First-principles data

With r2SCAN+rVV10, we obtain for rubidium vanadium telluride (Rb₄VTe₄) (No. 137) a volume of 43.0 Å³ per atom.
Calculations on thallium lead indium fluoride (TlPbInF₆) (No. 74) with DFT (r2SCAN) yield a volume of 18.4 Å³ per atom.
With DFT (r2SCAN), we obtain for Ag₁₄GaSn intermetallic (No. 38) a volume of 17.6 Å³ per atom.
Calculations on Y2Ir3CuSi4 (P-4m2) with DFT (r2SCAN) yield a volume of 16.5 Å³ per atom.
With DFT (r2SCAN), we obtain for Ta₆Nb₅Rh intermetallic (No. 71) a volume of 17.6 Å³ per atom.
With r2SCAN+rVV10, we obtain for PtTeCl₂ (No. 2) a volume of 24.5 Å³ per atom.
Calculations on Ag₃PdBr₆Cl₂ (No. 12) with r2SCAN+rVV10 yield a volume of 25.4 Å³ per atom.
With DFT (r2SCAN), we obtain for hafnium titanium tin oxide (HfTiSnO₆) (No. 102) a volume of 11.7 Å³ per atom.
With DFT (r2SCAN), we obtain for MgPd4PtSb (P4/mmm) a volume of 16.9 Å³ per atom.
Calculations on copper bismuth phosphide (Cu₄BiP₁₀) (No. 160) with DFT (r2SCAN) yield a volume of 18.4 Å³ per atom.
Calculations on BiCdO₂Br (No. 11) with r2SCAN+rVV10 yield a volume of 19.7 Å³ per atom.
Calculations on alumina (No. 12) with DFT (r2SCAN) yield a volume of 11.0 Å³ per atom. When it is measured, the volume is 9.37 Å³/atom (diffraction).
Calculations on half-Heusler HfIrAs (F-43m) with DFT (r2SCAN) yield a volume of 18.9 Å³ per atom.
With r2SCAN+rVV10, we obtain for C₁₁H₁₈N₆ (No. 2) a volume of 7.8 Å³ per atom.
With r2SCAN+U, we obtain for FrCrF5 (Pnma) a volume of 17.8 Å³ per atom.
Calculations on rubidium sodium uranium iodide (Rb₂NaUI₆) (No. 14) with r2SCAN+U yield a volume of 45.1 Å³ per atom.